DFT results

## anhydrite II (CaSO4), +1% biaxial strain in the (100) plane
HSE06@PBE results
theoretical Eg^dir: 8.505 eV

## orthorhombic BaSi2 [Pnma]
PBE+D3(BJ) results
theoretical Eg^dir: 0.915 eV
lab value: BaSi2 (Pnma): smallest direct gap 1.39 eV (film, 500 nm, 295 K, direct absorption edge from photocurrent spectrum)

## half-Heusler HfPtSn
GW (G0W0@PBE) results
theoretical Eg^dir: 2.417 eV

## RbMgBO3 [P63/mmc]
PBE0@PBE results
theoretical Eg^dir: 6.863 eV

## KI [Fm-3m]
GW (G0W0@LDA) results
theoretical Eg^dir: 5.988 eV
lab value: band gap 6.0 eV (rocksalt)

## CaMg2Bi2 [P-3m1]
GLLB-SC results
theoretical Eg^dir: 1.435 eV

## LaScO3 [P3m1]
GW (G0W0@PBE) results
theoretical Eg^dir: 5.635 eV
lab value: LaScO3 (Pnma): band gap 6.0 eV (onset of optical conductivity)

## La2YAl3O9 [P4/mmm], -0.75% biaxial strain in the (001) plane
r2SCAN meta-GGA results
theoretical Eg^dir: 3.999 eV

## Al2AgCuCl8 [P-4]
HSEsol results
theoretical Eg^dir: 4.323 eV

## ordered In0.5Ga0.5As [P3m1]
HSE06 hybrid DFT results
theoretical Eg^dir: 0.441 eV
lab value: In0.5Ga0.5As (alloy, F-43m): band gap 0.72 eV (polycrystal, 300 K, direct, n = 5e16 to 2.5e18 cm-3, photoconductivity)

## orthorhombic CaCl2 [Pnnm], +1.2% biaxial strain in the (010) plane
HSE06@PBE results
remark: doubtful: the cell may not be fully relaxed
theoretical Eg^dir: 6.833 eV
lab value: unstrained CaCl2 (Pnnm): band gap 10.5 eV (single crystal, XPS and quantum yield)

## SnGeSi4 [P3m1], +1.5% uniaxial strain along [1-100], other dimensions held
DFT-LDA results
theoretical Eg^dir: 0.339 eV